[r2SCAN+rVV10] Cd(OH)Cl [P63mc, hexagonal]: formation enthalpy = -1.33 eV/atom; vs measured: formation enthalpy -498 kJ/mol (powder, 298 K, observed value from the National Bureau of Standards thermochemical tables)
[r2SCAN meta-GGA] MgBe2S3 [Cc, monoclinic]: formation enthalpy = -1.31 eV/atom
[r2SCAN meta-GGA] Mg2Cu3Be [P4332, cubic]: ρ = 5.19 g/cm3, signed distance to the hull of all other phases (positive above) = -3 meV per atom, crystal binding energy relative to isolated atoms = 3.28 eV/atom, density of states at the Fermi energy = 0.42 per eV per atom
[r2SCAN+rVV10] ScMoCo2SiAs [Pmn21, orthorhombic]: shear modulus G = 110 GPa, Young's modulus E = 277 GPa
[r2SCAN meta-GGA] WNiPt [C2/c], (100) surface, no spin: work function = 5.18 eV
[r2SCAN meta-GGA] Cd4ZnO5 [R3m, rhombohedral]: formation enthalpy = -1.22 eV/atom
[r2SCAN+D4] Ta3Nb2O11ClF [P1, triclinic]: exfoliation energy = 5.8 meV Å⁻², exfoliation energy per unit area without the van der Waals term = 1.1 meV Å⁻²
[HSE06 hybrid DFT] SiC [P-6m2, hexagonal]: calculated band gap = 1.12 eV; vs measured: SiC (2H, P63mc): band gap 3.3 eV
[a hybrid's calculation of manganese's light (HSE06 ΔSCF on r2SCAN+U's structure, scaled to measurement)] NaMgZnBeScSe5 [Pm, monoclinic], ion: Mn2+: emission energy E_em of Mn²⁺ = 1.84 eV
[r2SCAN+rVV10] BeSnAsP [I212121, orthorhombic]: net spin moment = 0.00 μB per atom
[r2SCAN+rVV10] KPt4Ga3 [P4/mmm, tetragonal]: shear modulus G = 44 GPa, Young's modulus E = 116 GPa
[r2SCAN meta-GGA] Sc4ZrN5 [I4/m]: ρ = 4.93 g/cm3, signed distance to the hull of all other phases (positive above) = -1 meV per atom, crystal binding energy relative to isolated atoms = 6.75 eV/atom, density of states at the Fermi energy = 0.15 per eV per atom
[r2SCAN+U] MnVO4 [I41md, tetragonal]: net spin moment = 0.67 μB per atom
[r2SCAN meta-GGA] MoGaGe [Pnma, orthorhombic]: max. atomic moment = 0.33 μB, magnetisation μ_0M = 0.12 T, absolute spin polarisation at the Fermi level = 18 %, ferromagnetic stabilization energy relative to the lowest competing magnetic order = 4 meV per magnetic atom
[r2SCAN meta-GGA] Sc2Ta3Hg2C4 [R-3m]: V/N = 14.2 A^3/atom
[HSEsol] Ag16Mg7PdSi8Se32 [P-42m, tetragonal]: net spin moment = 0.00 μB per atom